In4Sn3 (R-3m, no. 166) / PET-OMat-S (machine-learned potential) (remark: doubtful: it relaxed to a cell whose proportions differ from the given one's by over 8%) / volume: 29.2 Å³ per atom
In3Ga3AsP5 (Pm, no. 6) / HSE06 / volume: 24.6 Å³ per atom
NbSi7C8 (P3m1, no. 156) / GFN1-xTB (tight binding) / volume: 11.6 Å³ per atom
NpRu2 (Fd-3m, no. 227) / GGA-PBEsol / volume: 16.6 Å³ per atom; vs measured: volume = 17.20 Å³/atom (diffraction)
TiPt8 (I4/mmm, no. 139) / r²SCAN / volume: 15.2 Å³ per atom; vs measured: volume = 14.96 Å³/atom (diffraction)
BaSrNiSbO6 (F-43m, no. 216) / r²SCAN / volume: 12.5 Å³ per atom
FeIr8 (I4/mmm, no. 139) / r²SCAN / volume: 14.0 Å³ per atom
TiGa7 (Fm-3m, no. 225), -1% biaxial strain in the (001) plane / r²SCAN / volume: 16.4 Å³ per atom